Calculated properties

Within WC, lithium permanganate (LiMnO4) (No. 63) is found to have a calculated max. energy gap near EF of 1.501 eV and a calculated energy gap between occupied and unoccupied states of 1.501 eV. The point defect Ru_Fe in ordered Zr0.5Ti0.5FeIrAl (No. 115) (1 of 8 replaced) was studied in DSH, where its calculated max. energy gap near EF equals 1.600 eV and its calculated energy gap between occupied and unoccupied states equals 1.600 eV. The point defect Va_I⁰ (4-fold site) in O2I (No. 14) (24-atom simulation cell) was studied in r2SCAN+D3(BJ), where its calculated max. energy gap near EF equals 0.974 eV and its calculated energy gap between occupied and unoccupied states equals 0.886 eV. Within DFT-HSE06, the point defect Sn_Se in orthorhombic germanium selenide (1 of 16 replaced) is found to have a calculated max. energy gap near EF of 0.381 eV and a calculated energy gap between occupied and unoccupied states of 0.381 eV. Experiment gives undoped GeSe (Pnma) a band gap of 1.0 eV (single crystal, optical absorption). The point defect N_O (site 1 of 3) in SrRuP2O8 (No. 12) (doped with 12.5% nitrogen) was studied in CAM-B3LYP (remark: doubtful), where its calculated max. energy gap near EF equals 5.285 eV. Within DFT-PBEsol, the point defect Al_Cd in ordered Cd0.5Zn0.5S0.25Se0.75 (No. 38) (1 of 8 replaced) is found to have a calculated max. energy gap near EF of 0.809 eV and a calculated energy gap between occupied and unoccupied states of 0.000 eV. The point defect Va_I⁰ (next to 6 Sr) in SrCaNI (No. 187) (32-atom simulation cell) was studied in DFT-HSE06, where its calculated max. energy gap near EF equals 1.387 eV and its calculated energy gap between occupied and unoccupied states equals 0.000 eV. The point defect Va_O⁰ (site 1 of 2) in kononovite (NaMgSO4F) (32-atom simulation cell) was studied in DD-PBE0, where its calculated max. energy gap near EF equals 9.063 eV and its calculated energy gap between occupied and unoccupied states equals 9.063 eV. Within TASK, the point defect Au_Si in silica (SiO2) (No. 122) (1 of 16 replaced) is found to have a calculated max. energy gap near EF of 4.556 eV and a calculated energy gap between occupied and unoccupied states of 0.000 eV. When undoped SiO2 (amorphous, fused silica) is measured, the band gap is 9.0 eV (298 K). The point defect Au_Sc in zircon scandium vanadate (1 of 6 replaced) was studied in r2SCAN+D3(BJ)-ATM, where its calculated max. energy gap near EF equals 1.366 eV and its calculated energy gap between occupied and unoccupied states equals 1.366 eV. Experiment gives undoped ScVO4 (I41/amd) an optical gap of 3.49 eV (77 K, lowest band of the luminescence excitation spectrum). The point defect Ag_Zn in Zn2WO4 (No. 15) (1 of 8 replaced) was studied in SCAN+rVV10, where its calculated max. energy gap near EF equals 0.614 eV and its calculated energy gap between occupied and unoccupied states equals 0.000 eV. Within DFT (LDA), the point defect B_Ga in chalcopyrite silver gallium sulfide (doped with 12.5% boron) is found to have a calculated max. energy gap near EF of 0.950 eV and a calculated energy gap between occupied and unoccupied states of 0.950 eV. Experimentally, undoped AgGaS2 (I-42d) has a band gap of 2.73 eV. Cd3Hg3S5Se (No. 1) was studied in r2SCAN-L, where its calculated max. energy gap near EF equals 0.349 eV and its calculated energy gap between occupied and unoccupied states equals 0.349 eV. Within PBE0, the point defect S_i⁰ in PbSnSSe (No. 160) (32-atom simulation cell) is found to have a calculated max. energy gap near EF of 0.502 eV and a calculated energy gap between occupied and unoccupied states of 0.502 eV. Sr2Bi2O2Te3 (No. 12) was studied in DFT-HSE06, where its calculated max. energy gap near EF equals 1.330 eV and its calculated energy gap between occupied and unoccupied states equals 1.330 eV. A neutral O vacancy in AcOBr (P4/nmm) (24-atom cell) was studied in DD-r2SCANH, where its calculated max. energy gap near EF equals 4.090 eV and its calculated energy gap between occupied and unoccupied states equals 2.307 eV. Within GFN1-xTB (tight binding), the point defect C_Ge (site 1 of 2) in ordered Ge0.1875Si0.8125 (No. 1) (1 of 6 replaced) is found to have a calculated max. energy gap near EF of 0.319 eV and a calculated energy gap between occupied and unoccupied states of 0.319 eV. MnIn2HfO6 (R3) was studied in DFT-HSE06, where its calculated max. energy gap near EF equals 2.295 eV, its calculated energy gap between occupied and unoccupied states equals 2.295 eV and its maximum local spin moment equals 4.585 μB. The point defect Mg_Li in lithium cyanide (LiCN) (No. 62) (1 of 16 replaced) was studied in DFT-r2SCAN, where its calculated max. energy gap near EF equals 5.349 eV and its calculated energy gap between occupied and unoccupied states equals 0.322 eV. Within DFT-HSE06, the point defect S_Cl in Rb3LaCl6 (No. 148) (1 of 18 replaced) is found to have a calculated max. energy gap near EF of 3.051 eV, a calculated energy gap between occupied and unoccupied states of 1.982 eV, a net magnetic moment of the simulation cell (spin only) of 1 μB and a maximum local spin moment of 0.786 μB. Within DD-RSH-CAM, Sb substituting for Bi (3-fold site) in LuBiO3 (Cc) (1 in 8) is found to have a calculated max. energy gap near EF of 4.608 eV and a calculated energy gap between occupied and unoccupied states of 4.608 eV. The point defect Va_Te⁰ (site 2 of 8) in ordered Cd0.375Zn0.625Te (No. 160) (48-atom simulation cell) was studied in HISS, where its calculated max. energy gap near EF equals 1.872 eV and its calculated energy gap between occupied and unoccupied states equals 1.872 eV. Within ωB97X, Rb substituting for K in KIBr6 (C2/m) (1 in 4) is found to have a calculated max. energy gap near EF of 5.937 eV and a calculated energy gap between occupied and unoccupied states of 5.937 eV. The point defect Va_O⁰ (1-fold site) in β-cobalt sulfate (48-atom simulation cell) was studied in DFT-HSE06 (remark: not the ground state), where its calculated max. energy gap near EF equals 4.076 eV, its calculated energy gap between occupied and unoccupied states equals 4.076 eV, its net magnetic moment of the simulation cell (spin only) equals 24 μB and its maximum local spin moment equals 2.699 μB. Within TPSS, the point defect Bi_Te (site 5 of 5) in ordered GeSb2Se1.5Te2.5 (No. 8) (1 of 15 replaced) is found to have a calculated max. energy gap near EF of 0.249 eV and a calculated energy gap between occupied and unoccupied states of 0.000 eV. Within DD-PBE0, GaAl2B2As5 (No. 160) is found to have a calculated max. energy gap near EF of 0.814 eV and a calculated energy gap between occupied and unoccupied states of 0.814 eV. The point defect Zn_Tl in KTlSe3 (No. 36) (1 of 8 replaced) was studied in DFT-HSE06, where its calculated max. energy gap near EF equals 0.590 eV and its calculated energy gap between occupied and unoccupied states equals 0.000 eV. C substituting for N (site 6 of 8) in ZnN6 (C2) (8.33% C) was studied in HISS (remark: doubtful), where its calculated max. energy gap near EF equals 3.369 eV. Within r2SCAN+D3(BJ), the point defect F_i⁰ in KCdBiCl6 (No. 149) (27-atom simulation cell) is found to have a calculated max. energy gap near EF of 3.005 eV and a calculated energy gap between occupied and unoccupied states of 1.195 eV. Within DFT-PBEsol, Cd3HgZn2S6 (P3m1) is found to have a calculated max. energy gap near EF of 0.739 eV and a calculated energy gap between occupied and unoccupied states of 0.739 eV. The point defect Va_Se⁰ (site 1 of 2) in lithium aluminum selenide (LiAlSe2) (No. 33) (32-atom simulation cell) was studied in DFT-HSE06, where its calculated max. energy gap near EF equals 3.486 eV and its calculated energy gap between occupied and unoccupied states equals 3.486 eV. Experiment gives undoped LiAlSe2 (Pna21) a band gap of 3.6 eV (powder, optical band gap). Within DSH, CdZn2Se2Te (Cm) is found to have a calculated max. energy gap near EF of 2.251 eV and a calculated energy gap between occupied and unoccupied states of 2.251 eV.